Simulation summary

Task: estimate the DFT (PBE) result for AuCoSi2 (Pmn21, no. 31).
Answer: longest Si bond length in the first coordination shell 2.722 Å

Q: What does DFT (PBE) give for Ca2O6SnTi (P4/mmm, no. 123) (remark: without LO-TO splitting)?
A: The maximum zone-center phonon frequency (no LO-TO splitting) is 768 cm-1.

When GaAs (P63mc) is measured, the highest zone-centre phonon is 267 cm⁻¹ (nanostructure, Raman scattering at room temperature).
Q: What does MACE-MPA-0+D3(BJ) (machine-learned potential) give for wurtzite GaAs (P63mc) (+0.75% uniaxial strain along [0001]) (remark: without LO-TO splitting)?
A: The maximum zone-center phonon frequency (no LO-TO splitting) is 255 cm-1.

Q: What does DFT (r2SCAN) give for IMgScSe2 (P2/m, no. 10) (lattice fixed to that of MgAlSe2I)?
A: The calculated Eg^dir is 1.478 eV.

Experimentally, CsBr (Pm-3m) at ambient pressure has a band gap of 7.18 eV.
Task: estimate the DFT-LDA result for rock salt cesium bromide (Fm-3m, no. 225) (at 1 gigapascals).
Answer: calculated electronic band gap 4.51 eV

Q: What does PBE+D3(BJ) give for GaSe4Ta (P2/m, no. 10)?
A: The distance from tantalum to the closest atom in its first coordination shell is 2.578 Å and the longest Ta bond length in the first coordination shell is 2.603 Å.

Task: estimate the optB88-vdW result for CdCu (Pm-3m, no. 221) (biaxial ε∥ = +1%, (001) plane).
Answer: lowest q = 0 optical phonon frequency ν_opt (minus sign if imaginary) 144.3 cm-1

Task: estimate the MACE-MPA-0 (machine-learned potential) result for Fe3Li3O8Pd (R-3m, no. 166) (biaxial ε∥ = +0.8%, (0001) plane).
Answer: average volume per atom 10.6 Å^3/atom

Q: What does PW91 give for InN3Sc2 (C2/m, no. 12)?
A: The calculated electronic band gap is 1.02 eV.

Task: estimate the PET-OMat-S (machine-learned potential) result for ordered NbAs0.25P0.75 (Pmm2, no. 25).
Answer: lowest q = 0 optical phonon frequency ν_opt (minus sign if imaginary) 81.88 cm-1

Task: estimate the DFT (PBE) result for BaCrSb2 (I4/mmm) (+2.4% uniaxial strain along [100]).
Answer: c-axis lattice parameter 24.71 Å, ρ 5.893 g/cm^3, average nearest-neighbor distance 3.046 Å, distance from antimony to the closest atom in its first coordination shell 2.738 Å, longest Sb bond length in the first coordination shell 3.142 Å and mean strain normal to the load axis -0.789 %

Q: What does rev-vdW-DF2 give for ordered Zr0.5Ti0.5S1.5Se0.5 (P3m1, no. 156) (under uniaxial strain of +1% in the [11-20] direction)?
A: The N(E) within ~0.2 eV of EF is 0.196 states/eV per atom, the ΔE vs. the undeformed cell is 0.688 meV per atom and the tension-positive uniaxial stress is 1.137 GPa.

Q: What does PET-MAD-S 1.6 (machine-learned potential) give for Ga2InN2Sb (P3m1, no. 156)?
A: The average volume per atom is 17.2 Å^3/atom.

Task: estimate the DFT (r2SCAN) result for ordered Ge0.5Sn0.5O2 (P321, no. 150).
Answer: average volume per atom 20.5 Å^3/atom

Task: estimate the MACE-MPA-0 (machine-learned potential) result for AlCGaO (P3m1, no. 156) (uniaxially strained by +3.6% along [0001], zero transverse strain) (remark: doubtful: it relaxed to a cell whose proportions differ from the given one's by over 8%).
Answer: ΔE vs. the undeformed cell 2.448 meV per atom and tension-positive uniaxial stress 1.108 GPa

Q: What does DFT (PBEsol) give for MoN7W6 (P-6m2, no. 187)?
A: The average volume per atom is 10.0 Å^3/atom.